First-principles data

PBEsol run on polar orthorhombic (Pca21) Hf0.5Zr0.5O2 with Ca on 3.12% of the cation sites and compensating vacancies on 1.56% of the O sites, (111) film at -1% biaxial strain, one quasi-random Zr16Hf15CaO63 cell (remark: not checked against measurements) finished: unit-cell parameter a = 5.221 Å, b lattice parameter = 5.026 Å, c = 5.061 Å
r2SCAN+rVV10 run on perovskite SrTiO3 with 1 Bi for Sr and 1 Na for Sr in 4 formula units, lowest arrangement found, stress-free, space group Pm, pseudocubic axes a ≤ b ≤ c (remark: not checked against measurements) finished: cell parameter a = 3.848 Å, b-axis lattice constant = 3.898 Å, lattice constant c = 3.957 Å, volume per formula unit = 59.35 Å³, ⟨B–X–B⟩ angle (B = octahedral cation, X = bridging anion) = 163.9 °, largest departure of a unit-cell angle from 90° = 0.3 °
r2SCAN run on wurtzite-type AlN with magnesium substituted on 8.33% and titanium on 8.33% of the cation sites, (0001) film at +2% biaxial strain, one quasi-random Al40Mg4Ti4N48 cell (remark: not checked against measurements) finished: unit-cell parameter a = 3.214 Å, c = 4.910 Å
PBEsol run on Ca-substituted perovskite SrZrO3 (2 Ca on Sr sites per 8 formula units), one quasi-random cell, stress-free, space group P21/m, pseudocubic axes a ≤ b ≤ c (remark: not checked against measurements) finished: cell parameter a = 4.059 Å, b-axis lattice constant = 4.064 Å, lattice constant c = 4.077 Å, volume per formula unit = 67.24 Å³, ⟨B–X–B⟩ angle (B = octahedral cation, X = bridging anion) = 152.2 °, largest departure of a unit-cell angle from 90° = 0.9 °
r2SCAN run on Ni3Si (Pm-3m) finished: a-axis lattice constant = 3.466 Å; vs expt.: a = 3.5 Å (L1_2)
r2SCAN run on NbNiB (Cmcm), axes c < a < b finished: a-axis lattice constant = 3.276 Å, b lattice parameter = 13.241 Å, lattice constant c = 3.066 Å; vs expt.: a = 3.268, b = 13.45, c = 3.115 Å (diffraction, on the paper's own axes)
HSE06 run on magnesium-doped wurtzite ZnO (33.3% of cation sites), stress-free, one quasi-random Zn32Mg16O48 cell (remark: not checked against measurements) finished: unit-cell parameter a = 3.255 Å, c = 5.182 Å
LDA run on polar orthorhombic (Pca21) HfO2 with Co on 3.12% of the cation sites and compensating vacancies on 1.56% of the O sites, stress-free, one quasi-random Hf31CoO63 cell (remark: not checked against measurements) finished: unit-cell parameter a = 5.174 Å, b lattice parameter = 4.973 Å, c = 5.006 Å
LDA run on polar Pca2₁ phase of ZrO2 with 6.25 cat.% Ta and N on 3.12% of anion sites, stress-free, one quasi-random Zr30Ta2O62N2 cell (remark: not checked against measurements) finished: unit-cell parameter a = 5.208 Å, b lattice parameter = 5.005 Å, c = 5.028 Å
r2SCAN+rVV10 run on polar orthorhombic (Pca21) Hf0.5Zr0.5O2 with Lu on 6.25% of the cation sites and compensating vacancies on 1.56% of the O sites, (001) film at 0% biaxial strain, one quasi-random Hf15Zr15Lu2O63 cell (remark: not checked against measurements) finished: unit-cell parameter a = 5.255 Å, b lattice parameter = 5.051 Å, c = 5.086 Å
r2SCAN run on layered hexagonal phase of ZnO with a magnesium cation fraction of 33.3%, constrained to stay flat, clamped to the wurtzite phase's (0001) plane at +1% biaxial strain, one quasi-random Zn32Mg16O48 cell (remark: not checked against measurements) finished: unit-cell parameter a = 3.279 Å, c = 4.640 Å
PBEsol run on layered hexagonal phase of AlN with an erbium cation fraction of 25%, constrained to stay flat, stress-free, one quasi-random Al36Er12N48 cell (remark: not checked against measurements) finished: unit-cell parameter a = 3.456 Å, c = 4.426 Å
r2SCAN run on SrZnSb2 (Pnma), axes b < c < a (remark: without dispersion, so weakly bound layers or chains may lie too far apart) finished: a-axis lattice constant = 23.066 Å, b lattice parameter = 4.399 Å, lattice constant c = 4.443 Å; vs expt.: a = 23.05, b = 4.37, c = 4.46 Å (diffraction, on the paper's own axes)
r2SCAN run on layered hexagonal (held flat) AlN with Nd on 16.7% of the cation sites, stress-free, one quasi-random Al40Nd8N48 cell (remark: not checked against measurements) finished: unit-cell parameter a = 3.427 Å, c = 4.502 Å
r2SCAN+rVV10 run on a (101) superlattice of rutile TiO2 and GeO2, 1 and 1 cation planes in turn, stress-free, space group P21/c, the ideal rutile cell's axes (remark: not checked against measurements) finished: cell parameter a = 4.474 Å, b-axis lattice constant = 4.481 Å, lattice constant c = 2.940 Å, volume per formula unit = 29.47 Å³, largest departure of a unit-cell angle from 90° = 0.3 °
r2SCAN run on polar orthorhombic (Pca21) ZrO2 with Sc on 6.25% of the cation sites and compensating vacancies on 1.56% of the O sites, stress-free, one quasi-random Zr30Sc2O63 cell (remark: not checked against measurements) finished: unit-cell parameter a = 5.276 Å, b lattice parameter = 5.071 Å, c = 5.108 Å
r2SCAN+rVV10 run on Pca2₁ ZrO2, (111) film at +1% biaxial strain (remark: not checked against measurements) finished: unit-cell parameter a = 5.296 Å, b lattice parameter = 5.080 Å, c = 5.099 Å
LDA run on polar orthorhombic (Pca21) HfO2 with Sr on 3.12% of the cation sites and compensating vacancies on 1.56% of the O sites, (001) film at -2% biaxial strain, one quasi-random Hf31SrO63 cell (remark: not checked against measurements) finished: unit-cell parameter a = 5.089 Å, b lattice parameter = 4.882 Å, c = 5.093 Å
PBEsol run on yttrium-doped wurtzite AlN (33.3% of cation sites), (0001) film at -1% biaxial strain, one quasi-random Al32Y16N48 cell (remark: not checked against measurements) finished: unit-cell parameter a = 3.317 Å, c = 5.211 Å
HSE06 run on polar orthorhombic (Pca21) HfO2 with Ce on 12.5% of the cation sites, stress-free, one quasi-random Hf28Ce4O64 cell (remark: not checked against measurements) finished: unit-cell parameter a = 5.286 Å, b lattice parameter = 5.084 Å, c = 5.117 Å
r2SCAN run on wurtzite-type Al0.67Sc0.33N with zinc substituted on 4.17% and silicon on 4.17% of the cation sites, stress-free, one quasi-random Al28Sc16Si2Zn2N48 cell (remark: not checked against measurements) finished: unit-cell parameter a = 3.259 Å, c = 5.031 Å
r2SCAN+rVV10 run on (In, Li) co-doped rutile TiO2 (1 Ti-site In and 1 interstitial Li in 8 f.u.), lowest arrangement found, stress-free, space group P1, the ideal rutile cell's axes a ≤ b (remark: not checked against measurements) finished: cell parameter a = 4.623 Å, b-axis lattice constant = 4.762 Å, lattice constant c = 2.973 Å, volume per formula unit = 32.71 Å³, largest departure of a unit-cell angle from 90° = 1.4 °
r2SCAN+rVV10 run on layered hexagonal (held flat) Al0.67Sc0.33N with compensating vacancies on 2.08% of the cation sites and compensating vacancies on 2.08% of the N sites, stress-free, one quasi-random Al31Sc16N47 cell finished: unit-cell parameter a = 3.432 Å, c = 4.293 Å
HSE06 run on wurtzite-phase Al0.67Sc0.33N in which 4.17% of the anions are replaced by carbon and 4.17% by oxygen, stress-free, one quasi-random Al32Sc16C2N44O2 cell (remark: not checked against measurements) finished: unit-cell parameter a = 3.277 Å, c = 4.956 Å
r2SCAN run on wurtzite-type AlN with zinc substituted on 8.33% and titanium on 8.33% of the cation sites, (0001) film at -1% biaxial strain, one quasi-random Al40Zn4Ti4N48 cell (remark: not checked against measurements) finished: unit-cell parameter a = 3.110 Å, c = 5.030 Å
LDA run on perovskite modification of SrZrO3, (111) film at -2% biaxial strain, space group P21/c, pseudocubic axes a ≤ b ≤ c (remark: not checked against measurements) finished: cell parameter a = 4.010 Å, b-axis lattice constant = 4.035 Å, lattice constant c = 4.035 Å, volume per formula unit = 65.21 Å³, ⟨B–X–B⟩ angle (B = octahedral cation, X = bridging anion) = 153.3 °, largest departure of a unit-cell angle from 90° = 1.7 °
PBEsol run on gallium-doped wurtzite AlN (33.3% of cation sites), stress-free, one quasi-random Al32Ga16N48 cell finished: unit-cell parameter a = 3.134 Å, c = 5.060 Å
r2SCAN run on wurtzite-type AlN with magnesium substituted on 8.33% and zirconium on 8.33% of the cation sites, (0001) film at +1% biaxial strain, one quasi-random Al40Mg4Zr4N48 cell (remark: not checked against measurements) finished: unit-cell parameter a = 3.210 Å, c = 4.974 Å
r2SCAN+rVV10 run on anatase-type TiO2 containing 1 interstitial H and 1 O-site N for every 16 formula units, lowest arrangement found, stress-free, space group Pm, the ideal anatase cell's axes a ≤ b (remark: not checked against measurements) finished: cell parameter a = 3.772 Å, b-axis lattice constant = 3.785 Å, lattice constant c = 9.540 Å, volume per formula unit = 34.05 Å³, largest departure of a unit-cell angle from 90° = 0.2 °
r2SCAN+rVV10 run on polar orthorhombic (Pca21) ZrO2 with Y on 6.25% of the cation sites and compensating vacancies on 1.56% of the O sites, (001) film at +1% biaxial strain, one quasi-random Zr30Y2O63 cell (remark: not checked against measurements) finished: unit-cell parameter a = 5.333 Å, b lattice parameter = 5.127 Å, c = 5.080 Å
PBEsol run on polar Pca2₁ phase of Hf0.5Zr0.5O2 with 6.25 cat.% Ta and N on 3.12% of anion sites, stress-free, one quasi-random Hf15Zr15Ta2O62N2 cell (remark: not checked against measurements) finished: unit-cell parameter a = 5.237 Å, b lattice parameter = 5.025 Å, c = 5.053 Å
r2SCAN run on Sr2Pd3P3 (Immm), axes a < b < c finished: a-axis lattice constant = 4.201 Å, b lattice parameter = 4.242 Å, lattice constant c = 34.340 Å; vs expt.: a = 4.199, b = 4.212, c = 34.227 Å (diffraction, on the paper's own axes)